Calculations on F on N's site in a stack of monoclinic ZrO2(010) between TiN(001) electrodes with 5.5 more O per nm² (in the electrode's outer plane at interface 1, at a site bonded to 5 Ti, 9.2×10¹³ per cm²) with LAK (remark: one site in one model) yield a QTAIM atomic charge of F of -0.86 e.
Calculations on the ligand transfer F* + BCl3 → Cl* + BFCl2, which hands Cl to a top Hf atom (originally bonded to 6 F) on HfF$_4$ (100) surface (surface unit cell of 1.52 nm²) with RPBE//r2SCAN+rVV10 (remark: r2SCAN+rVV10 missed its lab check on barriers) yield a barrier height measured from the adsorbed state of 0.12 eV, an apparent activation barrier relative to the separated reactants of 0.65 eV, a reverse barrier from the adsorbed products of 0.05 eV and an overall activation energy with desorption included, taken as the largest climb from any state to a later one of 0.68 eV.
Calculations on the TiBr$_4$···CH$_3$ pre-reaction complex for gas-phase abstraction leading to TiBr$_3$ + CH$_3$Br (S = 1/2) with PW6B95-D3(BJ)//ωB97X-D3(BJ) (remark: not checked against measurements) yield an enthalpy change from the free reactants at 298 K of -7.6 kJ mol⁻¹.
With rev-vdW-DF2, we obtain for the SiH$_2$CH$_2$CHCH$_2$* fragmentation step giving CH$_2$CHCH$_2$* + SiH$_2$* on a CoSi(100) slab with an Co/Si mixed termination (remark: not checked against measurements) a ΔE$_{rxn}$ (species adsorbed separately) of 0.34 eV.
Calculations on the gas-phase dissociation Hf(OMe)4(PH3)⁺ (rearranged) → Hf(OMe)3(PH3)⁺ + OCH3 with ωB97M-V//ωB97X-D3(BJ) (remark: not checked against measurements) yield a 0 K dissociation energy of 1.85 eV.
Calculations on interstitial Ag in InGaZnO4 (P2/m) (with its cations ordered, in the lowest form on its migration path) with DFT-r2SCAN (remark: a rival form or path lies close; not checked against measurements) yield a lowest eigenvalue of the elastic dipole tensor in charge state +1, with the Fermi level at the VBM (positive for lattice expansion) of 18.3 eV, an intermediate principal value of the elastic dipole tensor (positive = expansive) for charge state +1, Fermi level at the VBM of 19.4 eV and a largest principal elastic dipole component, q = +1, Fermi level referenced to and set at the VBM (positive sign for lattice dilation) of 32.1 eV.
With r2SCAN+rVV10, we obtain for the reaction SiH3Me → SiH2Me* + H* (opening one of the surface's Si-Si bonds; SiH3Me = methylsilane) on Si(110) covered by a monolayer of hydrogen (one atom bound to each uppermost Si) (1.25 nm² surface unit cell) a length of the new Si-Si bond in the product of 2.36 Å and a H–Si bond length of the newly formed bond in the product of 1.49 Å.
Calculations on one Zn atom on free-standing monolayer 1H-MoS2 with Nb in place of one Mo (where it lands) with r2SCAN+rVV10 (remark: this method missed its lab check) yield an out-of-plane distance from the centre plane of the sheet of 3.10 Å.
Calculations on tetragonal (P42/nmc) HfO2 with Er on 6.25% of the cation sites and compensating vacancies on 1.56% of the O sites (clamped to the polar phase's (111) plane at -2% biaxial strain, in its own lowest orientation, one quasi-random Hf30Er2O63 cell) with DFT-PBEsol (remark: not checked against measurements; the tetragonal cell is distorted, and is tetragonal only on average) yield an average high-frequency dielectric constant ε$_∞$ of 5.03.
Calculations on the reaction PH3(g) → PH2* + H* (dissociative adsorption; PH2 goes to the Si atom and H to the Ge atom) at the two atoms of one dimer (bare Si and bare Ge) on 2×1 reconstruction of the clean Si(001) surface (surface cell area 2.36 nm²) with HSE06-D3(BJ)//r2SCAN+rVV10 (remark: r2SCAN+rVV10 missed its lab check on barriers) yield a ΔE‡ (from the adsorbed state) of 1.00 eV, a relative energy of the transition state (zero = separated reactants) of -0.48 eV and a reverse activation energy of 1.53 eV.
With r2SCAN+rVV10, we obtain for the etch step *W + *OH + HF(g) → *W-F + H2O(g) (HF turning OH into H2O; once the site has reacted with 1 HF) on W(110), with half a layer of O in threefold hollows (2×1) (surface unit cell of 1.13 nm²) (remark: not checked against measurements) an adsorption energy of the reactant in the initial state, negative when bound of -0.61 eV, an overall reaction energy, separated reactants to separated products of 0.40 eV, a ΔE (separated reactants → separated products, best site) of 0.22 eV and a reaction energy before product desorption, relative to the separated reactants of -0.76 eV.
Calculations on HfCl4 adsorbed on a full inhibitor layer of 3-hexyne (bound by hexyne + H* → C6H11*; 2.7 per nm²), less one molecule per cell, on a-TiO$_2$ with a surface OH coverage of 4.1 per nm² (cell footprint 1.46 nm², gas pressure set to 10 Pa) with transition-state theory on rev-vdW-DF2//r2SCAN+rVV10 (remark: not checked against measurements; one patch of a glass that a learned potential made; with estimated vibrations) yield a log10 θ$_{mol}$,eq (fractional, non-reactive) at 250 °C of 0.0.
With rev-vdW-DF2, we obtain for the reaction Al(N(CH3)2)2(acac)* → Al(N(CH3)2)(acac)* + N(CH3)2* on Al/Sc-terminated Al3Sc(111) (acac: acetylacetonate) (remark: this method missed its lab check) a transition-state energy relative to the adsorbed reactant of 0.87 eV and an energy of the activated complex relative to the reactant in the gas phase of -1.16 eV.
With DFT-PBEsol, we obtain for RP-phase Ca$_3$Zr$_2$O$_7$ ((001) film at 0% biaxial strain, space group Cmc21) (remark: not checked against measurements) a minimum Γ-point optical phonon wavenumber (24-atom cell, without LO/TO splitting) of 87 1/cm and a highest zone-centre optical phonon frequency in the 24-atom cell without LO-TO splitting of 745 1/cm.
Calculations on an adatom of Se on the S face on free-standing monolayer MoSSe (Janus 2H) with r2SCAN+rVV10 (remark: such values missed their lab check) yield a (+/0) charge transition level above the VBM of -0.25 eV, a (+/0) charge transition level below the CBM of 1.92 eV and a (+1/0) charge transition level relative to the vacuum level of -6.13 eV.
Calculations on the intrinsic stacking fault on (111) in a random fcc Cu0.917Pt0.083 alloy (without segregation) with DFT-r2SCAN (remark: this method missed its lab check) yield a stacking fault energy (SFE) of 64.4 mJ/m².
With DFT-r2SCAN, we obtain for interstitial F in amorphous In-Zn oxide (In:Zn = 1:1) (at a site where it rests at charge -1 as a fluoride ion, with F bonded to Zn at 2.04 Å, Zn at 2.09 Å, In at 2.16 Å, Fermi level at the conduction band minimum, against ½F2) (remark: a learned potential made the glass; not checked against measurements; one site in one model; includes a lasting rearrangement of the glass) a formation energy in charge state -1 of -3.06 eV.
Calculations on an O atom (bonded to 4 In; 2.50 Å from the defect) at an O vacancy (charge +2; the missing O was bonded to 4 In; nearest metals In at 2.1 Å, In at 2.3 Å, In at 2.7 Å, In at 2.9 Å and In at 3.2 Å) in amorphous In-Ga-Zn oxide (In:Ga:Zn = 10:1:1) with DFT-r2SCAN (remark: not checked against measurements; a learned potential made the glass; without the cell's charged background, about 0.2 eV higher per unit of positive charge; with the core hole its sign may differ) yield an initial-state O 1s binding energy relative to the average for oxygen in the defect-free film of 0.81 eV and an O 1s BE shift (initial state only, same atom, defective minus pristine) of 0.60 eV.
With r2SCAN on PBEsol geometries, we obtain for O atoms randomly occupying interstitial sites in Mo (No. 229) (concentration of 12.0 per 100 host sites) an estimated relative weight of Mo states in the Fermi-level PDOS of 98 % and an estimated relative weight of O states in the Fermi-level PDOS of 2 %.
Calculations on a lone Ti ad-atom on Ir(111) with RPBE (remark: the same calculation in r2SCAN+rVV10 missed its lab check on metal adatoms) yield a ΔE$_{ads}$ from the free atom (negative = exothermic) of -6.093 eV.
With BEEF-vdW on rescaled rev-vdW-DF2 geometries, we obtain for P in place of one Si atom 5.3 Å below the Si-terminated ZrSi2(021) surface (axes c < a < b) (remark: the same calculation in rev-vdW-DF2 missed its lab check on pure metals) a formation energy of substitutional P at the Si site relative to PH$_3$(g) − 3/2 H$_2$(g) and Si(s) of -0.42 eV.
With PBEsol on r2SCAN geometries, we obtain for an extra Ir atom in amorphous HfSiO4 (charge +1, mean over cells) (remark: not checked against measurements; a learned potential made the glass) a barrier to diffuse 10 Å from its lowest-energy site of 2.65 eV.
Calculations on BaGe (No. 63) (c < a < b setting) with RPBE yield a lattice parameter a of 5.124 Å, a b lattice parameter of 12.386 Å and a lattice parameter c of 4.418 Å. Measurements on BaGe (Cmcm) find a = 5.062, b = 11.954, c = 4.301 Å (X-ray diffraction, on the paper's own axes).
With DFT-PBEsol, we obtain for tetragonal (P42/nmc) ZrO2 with Ca on 6.25% of the cation sites and compensating vacancies on 3.12% of the O sites (clamped to the polar phase's (001) plane at -2% biaxial strain, in its own lowest orientation, one quasi-random Zr30Ca2O62 cell) (remark: not checked against measurements) a shortest edge length of the pseudo-cubic unit cell of 4.977 Å, an intermediate axis length of the pseudocubic unit cell of 5.102 Å and a longest cell edge in the pseudocubic setting of 5.177 Å.
With HSE06-D3(BJ)//r2SCAN+rVV10, we obtain for the reaction H* → H(g) (desorption of a radical) at a surface C atom on H-covered diamond(001)-2×1 (surface cell area 1.01 nm²) (remark: not checked against measurements) an E$_{des}$ of 4.64 eV.
With r2SCAN+rVV10, we obtain for the reaction OH* + Hacac → acac* + H2O (Hacac = acetylacetone (enol)) on amorphous Al2O3 with 7.2 OH per nm² (1.11 nm² cell) (remark: one patch of a glass that a learned potential made; other bonds change too; the slab has a lower form) an Al–O bond length of the newly formed bond in the product of 1.80 Å.
With scalar-relativistic CCSD(T), we obtain for an isolated neutral Ag–I atom pair (lowest-lying state found, measured from the free-atom dissociation limit) (remark: not checked against measurements) a potential energy of interaction with the atoms 1 Å apart of 284.7 eV, a potential energy of interaction with the atoms 1.1 Å apart of 179.7 eV, a potential energy of interaction with the atoms 1.2 Å apart of 113.6 eV, a potential energy of interaction with the atoms 1.3 Å apart of 72.21 eV, a potential energy of interaction with the atoms 1.4 Å apart of 45.95 eV and a potential energy of interaction with the atoms 1.5 Å apart of 29.05 eV.
Calculations on a symmetric Σ5 [001] tilt grain boundary on the (310) plane of CsCl-type NiAl containing Ag in place of Ni (with 1.29 solute atoms per square nanometre) with DFT-r2SCAN (remark: not checked against measurements) yield a most-stable-site segregation energy, bulk NiAl same-site reference, negative when bound of -0.82 eV.
With ωB97M-V//ωB97X-D3(BJ), we obtain for the gas-phase dissociative ionization e⁻ + BCl2(NHtBu) → BCl2 + NHtBu⁺ (rearranged) + 2 e⁻ (remark: not checked against measurements) a thermochemical threshold at 0 K of 10.56 eV.
With r2SCAN ΔSCF on r2SCAN+rVV10 geometries, we obtain for an Al atom (in AlCl2; bonded to 2 Cl, and to 2 F of the surface) of reacted AlCl3 (split into AlCl2 (on Al and F) and Cl (on Al)) on AlN(0001) with 0.75 F per top-layer Al atom (surface concentration Γ = 1.00 nm⁻²) (remark: its lab check passed, but had no case like this; the slab has an unscreened polarization field; the slab's own field lowers the top's lines by roughly 0.55 eV against the substrate's; other products may be lower) an Al 2p3/2 BE shift from the substrate signal of 2.53 eV and an Al 2p3/2 CLS in the initial-state approximation, relative to the substrate peak of 1.70 eV.
With optB88-vdW//rev-vdW-DF2, we obtain for the reaction Ti(N(CH3)2)3(Cp)* → Ti(N(CH3)2)2(Cp)* + N(CH3)2* on Al-terminated γ-TiAl(110) (remark: this method puts whole depositions too far uphill) a ΔE$_{rxn}$ (species adsorbed separately) of -1.52 eV.
With r2SCAN with semicore states, we obtain for an O atom (bonded to 2 In and 2 Zn at 1.91 to 2.27 Å) in amorphous In-Ga-Zn oxide (In:Ga:Zn = 2:1:3) (defect-free, quenched sample 1) (remark: such values missed their lab check; a learned potential made the glass) a NQCC C_Q for ¹⁷O of -2.48 MHz.